Task: estimate the PBEsol result for Pt2Sn (space group P63/mmc) (at 10 GPa).
Answer: mean density of states in a window of roughly ±0.2 eV centred on EF 0.407 states/eV per atom

Task: estimate the LDA result for CoAgO4 (space group Amm2).
Answer: mean density of states in a window of roughly ±0.2 eV centred on EF 0.685 states/eV per atom

Q: What does PBEsol give for WMo (space group Ama2) (biaxial ε∥ = -0.8%, (010) plane)?
A: The mean density of states in a window of roughly ±0.2 eV centred on EF is 0.419 states/eV per atom, the elastic strain energy is 3.222 meV/atom and the mean in-plane stress (negative in compression) is -3.933 GPa.

Q: What does r2SCAN give for RuCrCN (space group P63mc) (at 7.5 gigapascals)?
A: The mean density of states in a window of roughly ±0.2 eV centred on EF is 0.645 states/eV per atom.

Task: estimate the PBEsol result for Ni3PdSi4 (space group Pm) (+1.2% uniaxial strain along [010]).
Answer: mean density of states in a window of roughly ±0.2 eV centred on EF 0.277 states/eV per atom, elastic strain energy 0.512 meV/atom and σ_uniaxial (tensile > 0) 1.419 GPa

Task: estimate the PBE result for Mg3Sb2P4 (space group P-43m) (biaxial ε∥ = +3.6%, (001) plane).
Answer: mean density of states in a window of roughly ±0.2 eV centred on EF 0.206 states/eV per atom and mean in-plane stress (negative in compression) 2.285 GPa

Q: What does r2SCAN+rVV10 give for Sb (space group Pm-3m)?
A: The mean density of states in a window of roughly ±0.2 eV centred on EF is 0.448 states/eV per atom and the average band velocity magnitude at EF is 16.50 10⁵ m/s.

Task: estimate the PBEsol result for YNi5 (space group P6/mmm) (+1% biaxial strain in the (0001) plane).
Answer: mean density of states in a window of roughly ±0.2 eV centred on EF 1.056 states/eV per atom, spin polarisation of the electronic states near the Fermi level -21.99 %, maximum spin magnetic moment on a single atom 0.329 Bohr magnetons, elastic strain energy 2.385 meV/atom and mean in-plane stress (negative in compression) 3.023 GPa

Q: What does r2SCAN give for Zr4In2CN (space group P-3m1) (in the unit cell of Ti4In2CN)?
A: The mean density of states in a window of roughly ±0.2 eV centred on EF is 0.325 states/eV per atom.

Task: estimate the PBEsol result for MnNiO2 (space group P4/mmm) (remark: doubtful).
Answer: mean density of states in a window of roughly ±0.2 eV centred on EF 0.701 states/eV per atom and spin polarisation of the electronic states near the Fermi level -5.98 %

Q: What does PBEsol give for HfZr2TiSi4 (space group Pm) (+1.6% biaxial strain in the (100) plane)?
A: The mean density of states in a window of roughly ±0.2 eV centred on EF is 0.267 states/eV per atom, the elastic strain energy is 7.772 meV/atom and the mean in-plane stress (negative in compression) is 4.888 GPa.

Task: estimate the r2SCAN result for W2MoGeSi5 (space group Cm) (biaxial ε∥ = +3%, (100) plane).
Answer: mean density of states in a window of roughly ±0.2 eV centred on EF 0.095 states/eV per atom, elastic strain energy 39.09 meV/atom and mean in-plane stress (negative in compression) 14.40 GPa

Q: What does PBEsol give for rhombohedral Bi (space group R-3m) (remark: doubtful: the k-mesh, or the interpolation on it, may be too coarse)?
A: The mean density of states in a window of roughly ±0.2 eV centred on EF is 0.060 states/eV per atom.

Q: What does r2SCAN give for ZrIr4Hg (space group F-43m)?
A: The mean density of states in a window of roughly ±0.2 eV centred on EF is 0.838 states/eV per atom.

Task: estimate the optB88-vdW result for 1T-HfTe2 (space group P-3m1).
Answer: mean density of states in a window of roughly ±0.2 eV centred on EF 0.236 states/eV per atom, average band velocity magnitude at EF 3.768 10⁵ m/s, modulus of rigidity (Hill average) 21.39 GPa, Young's modulus (Voigt–Reuss–Hill average) 52.74 GPa, elastic tensor component C11 86.31 GPa and elastic tensor component C12 21.05 GPa

Task: estimate the r2SCAN result for fcc CoH.
Answer: mean density of states in a window of roughly ±0.2 eV centred on EF 0.440 states/eV per atom, average band velocity magnitude at EF 4.029 10⁵ m/s, spin polarisation of the electronic states near the Fermi level -58.95 % and maximum spin magnetic moment on a single atom 1.493 Bohr magnetons
When CoH (Fm-3m) is measured, the ordered moment is 1.3 μB (powder, for Co).

Task: estimate the PBE+D3(BJ) result for NbVSe2Te2 (space group P-6m2) (at 3 GPa).
Answer: mean density of states in a window of roughly ±0.2 eV centred on EF 1.111 states/eV per atom, spin polarisation of the electronic states near the Fermi level -15.59 % and maximum spin magnetic moment on a single atom 0.626 Bohr magnetons

Task: estimate the PBEsol result for SrYPt4C4 (space group F222).
Answer: mean density of states in a window of roughly ±0.2 eV centred on EF 0.448 states/eV per atom

Q: What does PBE give for Hf2N (space group P42/mnm) (biaxial ε∥ = +0.75%, (001) plane)?
A: The mean density of states in a window of roughly ±0.2 eV centred on EF is 0.408 states/eV per atom.

Q: What does PBEsol give for RhCu2Al3 (space group Fmm2) (at 2.5 gigapascals)?
A: The mean density of states in a window of roughly ±0.2 eV centred on EF is 0.368 states/eV per atom.

Q: What does WC give for Hf2NbTi2C5 (space group R3m) (biaxial ε∥ = +1.5%, (0001) plane)?
A: The mean density of states in a window of roughly ±0.2 eV centred on EF is 0.234 states/eV per atom.

Task: estimate the rVV10 result for PbCdSe2 (space group P4/mmm).
Answer: mean density of states in a window of roughly ±0.2 eV centred on EF 0.178 states/eV per atom and average band velocity magnitude at EF 5.937 10⁵ m/s

Task: estimate the PBE+D3(BJ) result for NbSnSe4 (space group P2/m) (in the unit cell of NbSnS4).
Answer: mean density of states in a window of roughly ±0.2 eV centred on EF 0.405 states/eV per atom

Q: What does PBEsol give for InBPAs (space group P3m1) (-0.8% biaxial strain in the (10-10) plane)?
A: The mean density of states in a window of roughly ±0.2 eV centred on EF is 0.078 states/eV per atom, the elastic strain energy is 1.495 meV/atom and the mean in-plane stress (negative in compression) is -1.569 GPa.

Task: estimate the revPBE result for L12 Pt3Pb (space group Pm-3m).
Answer: mean density of states in a window of roughly ±0.2 eV centred on EF 0.310 states/eV per atom and average band velocity magnitude at EF 2.901 10⁵ m/s

Q: What does PBEsol give for ScCdGe (space group P63mc)?
A: The mean density of states in a window of roughly ±0.2 eV centred on EF is 0.416 states/eV per atom.

Task: estimate the optB88-vdW result for TaReS3Te (space group P3m1).
Answer: mean density of states in a window of roughly ±0.2 eV centred on EF 0.879 states/eV per atom

Q: What does LDA give for L12 Au3Ni (remark: doubtful)?
A: The mean density of states in a window of roughly ±0.2 eV centred on EF is 0.544 states/eV per atom.

Task: estimate the WC result for hexagonal close-packed Li.
Answer: mean density of states in a window of roughly ±0.2 eV centred on EF 0.488 states/eV per atom

Task: estimate the PBEsol result for ZrSn2O (space group Cmmm).
Answer: mean density of states in a window of roughly ±0.2 eV centred on EF 0.379 states/eV per atom

Task: estimate the PBEsol result for PtAgCuAl (space group Pmmm) (uniaxial strain ε = +1.2% along [001]).
Answer: mean density of states in a window of roughly ±0.2 eV centred on EF 0.372 states/eV per atom

Q: What does PBEsol give for La5N4As (space group C2/m)?
A: The mean density of states in a window of roughly ±0.2 eV centred on EF is 0.133 states/eV per atom.